Computed values

Calculations on HfO6Zr2 in No. 164 with DFT (LDA) yield a calculated Eg^dir of 3.523 eV.
With DFT-HSE06, we obtain for BN2Sb in No. 164 a calculated Eg^dir of 2.795 eV.
With DFT-PBE, we obtain for GeO2 in No. 20 ((001)-plane biaxial strain: +2%, cell clamped out of plane) a calculated Eg^dir of 3.516 eV. Experimentally, unstrained GeO2 (rutile, P42/mnm) has a band gap of 4.68 eV.
With HSE06@PBE, we obtain for GeO6Si2 in No. 5 (uniaxial strain ε = -0.75% along [001]) a calculated Eg^dir of 6.691 eV.
With HSE06@PBE, we obtain for alpha-N4Si3 (-1% (0001) biaxial strain) a calculated Eg^dir of 6.391 eV. Experiment gives unstrained N4Si3 (P31c) an optical gap of 5.6 eV (powder, diffuse reflectance edge).
Calculations on BaO6SrTi2 in No. 123 (uniaxial strain ε = -0.5% along [001]) with PBE0 yield a calculated Eg^dir of 4.232 eV. In the lab, BaO6SrTi2 (alloy, Pm-3m) shows a smallest direct gap of 3.96 eV (film, optical transmittance).
With PBE0@PBE, we obtain for BeTe4Zn3 in No. 8 (uniaxial strain ε = +1% along [001]) a calculated Eg^dir of 3.093 eV.
Calculations on an isolated sheet of BiGeSbTe4 with HSE06@PBE yield a calculated Eg^dir of 1.306 eV.
Calculations on anatase (O2Ti) with DFT-PBE yield a calculated Eg^dir of 2.472 eV. Measurements on it find a smallest direct gap of 3.98 eV (anatase, experiment quoted from earlier work).
With GLLB-SC, we obtain for Mo3S3Te5W in No. 6 (under an applied pressure of 3 GPa) a calculated Eg^dir of 1.193 eV.
With GW (G0W0 from PBE), we obtain for Ga2AlN3 in P3m1 a calculated Eg^dir of 3.821 eV. In experiments on Ga2AlN3 (alloy, P63mc), the band gap is 4.09 eV (film, photoluminescence peak).
With HSE06@PBE, we obtain for AuLiS2 in No. 15 a calculated Eg^dir of 1.474 eV.